The (11-20) surface of Ba3AgN (space group P63/mmc) was studied in r²SCAN, where its work function equals 2.58 eV.
The (201) surface of TiGe (space group P213) was studied in r²SCAN, where its work function equals 4.12 eV.
Within r²SCAN, the (11-22) surface of AlB2-type CrB2 (space group P6/mmm) is found to have a work function of 4.88 eV. As measured, CrB2 (P6/mmm) has a work function of 3.2 eV (298 K).
Ag2GeTeS2 (space group Cc) was studied in HSE06, where its theoretical band gap equals 1.42 eV.
Within r²SCAN, Cu17Ag23 (space group P1) is found to have a shear modulus of 28 GPa and a Young's modulus of 77 GPa.
Within r²SCAN, the (110) surface of Y2PdIn (space group Fm-3m) is found to have a surface energy of 0.90 J/m2.
HfTaC2 (space group P4/mmm) was studied in r²SCAN, where its density equals 13.59 g/cm³, its energy above competing phases equals 27 meV/atom, its cohesive energy equals 8.29 eV/atom and its states at Fermi level equals 0.26 per eV per atom. Measurements on Ta0.5Hf0.5C (alloy, rock salt, Fm-3m) find a density of 13.6 g/cm³ (X-ray diffraction).
Within r²SCAN, Hf2In5 (space group P4/mbm) is found to have a net moment of 0.00 μB/atom.
Within RPA on RPBE's orbitals, for r2SCAN's lowest face, delta-Ni2Al3 (space group P-3m1) is found to have a surface energy by the RPA of 1.89 J/m².
ZrSnO4 (space group P2/c) was studied in G0W0 from r2SCAN, where its theoretical band gap by G0W0 equals 5.74 eV.
GaNbO3 (space group C2/m) was studied in r²SCAN, where its theoretical band gap equals 1.89 eV.
Within r2SCAN+rVV10, the (0001) surface of indium sesquiselenide (In2Se3) (space group P-3m1) is found to have an ionization energy of 6.52 eV.
La4Bi3Te (space group I4/mmm) was studied in r²SCAN, where its energy of formation equals -1.47 eV/atom.
Within derived from HSE06, and from the study of doping limits (r2SCAN, against HSE06's band edges), mercury(II) sulfate (HgSO4) (space group Pmn21) is found to have a span between the two doping limits of 2.09 eV.
ferric niobate (FeNbO4) (space group C2/m) was studied in HSE06 (on a learned potential's structures, which DFT didn't relax again where its forces were small, with any size correction from that potential's own relaxations, and in HSE06's lattice) (remark: here with no correction for the supercell's size), where its migration barrier for O by vacancies along the easiest path, by HSE06 equals 0.61 eV.
U8AlSb8Te7 (space group I4mm) was studied in r2SCAN+rVV10, where its theoretical band gap equals 0.00 eV.
Within r2SCAN+rVV10, a neutral sulfur vacancy in barium trisulfide (BaS3) (space group P-421m) (S-rich) is found to have a defect formation energy of 0.91 eV.
TcSi15C16 (space group I-43m) was studied in r²SCAN, where its energy of formation equals -0.17 eV/atom.
Within r2SCAN+U, NiTeO4 (space group P21/c) is found to have a net moment of 0.00 μB/atom.
lithium orthoarsenate (Li3AsO4) (space group Pmn21) was studied in r²SCAN, where its energy of formation equals -2.08 eV/atom. In experiments on it, the formation enthalpy is -1702 kJ/mol, or -2.205 eV/atom (298 K, Barin's thermochemical tables).
ordered BeSnAs0.5P1.5 (space group C2) was studied in HSE06, where its theoretical least direct gap equals 1.60 eV, its density equals 4.34 g/cm³ and its energy above competing phases equals 13 meV/atom.
YAG (yttrium aluminium garnet) was studied in r²SCAN, where its bulk modulus equals 187 GPa. When it is measured, the bulk modulus is 180.3 GPa (garnet).
Within r²SCAN, dilute-limit Cl incorporation in Y4C5 (space group Pbam) is found to have a heat of solution of Cl on C's site of -2.63 eV, a heat of solution of Cl on C's site at saturation of 1.77 eV and a change of volume by one atom of Cl on C's site of 2.7 Å³.
Within r²SCAN, Sr24Hf3MoO32 (space group P4/mmm) (remark: the magnetic order is undecided) is found to have a largest atomic moment of 1.09 μB, a magnetisation of 0.02 T and a lead of parallel spins over the best other order of 0.0 meV per magnetic atom.
Hf20Ag3AuSn12 (space group P-31m) was studied in r²SCAN, where its energy of formation equals -0.39 eV/atom.
Within r²SCAN, beryllium at an interstitial site in nickel digermanide (NiGe2) (space group Cmce) (remark: with one Ni atom pushed out of its site) is found to have a volume that one added Be atom takes up of 12.2 Å³.
Within HSE06, ordered CdSnSb1.5P0.5 (space group C2) is found to have an energy of formation of -0.09 eV/atom.
Within r2SCAN+rVV10, La3N2Cl3 (space group Cmcm) is found to have a hole self-trapping energy of 0.218 eV and a depth of the self-trapped hole's level of 0.68 eV.
Within r²SCAN, Lu8MnGe3O20 (space group P1) (remark: the magnetic order is undecided) is found to have a largest atomic moment of 2.25 μB, a magnetisation of 0.08 T and a lead of parallel spins over the best other order of 0.0 meV per magnetic atom.
Zr3Ge2 (space group P4/mbm) was studied in PBEsol, where its density equals 7.36 g/cm³, its energy above competing phases equals -9 meV/atom and its states at Fermi level equals 0.79 per eV per atom.
Within r²SCAN, the (201) surface of orthorhombic ScRuSi is found to have a surface energy of 1.84 J/m2.
GdRhZn (space group Pnma) was studied in r2SCAN+rVV10, where its bulk modulus equals 110 GPa.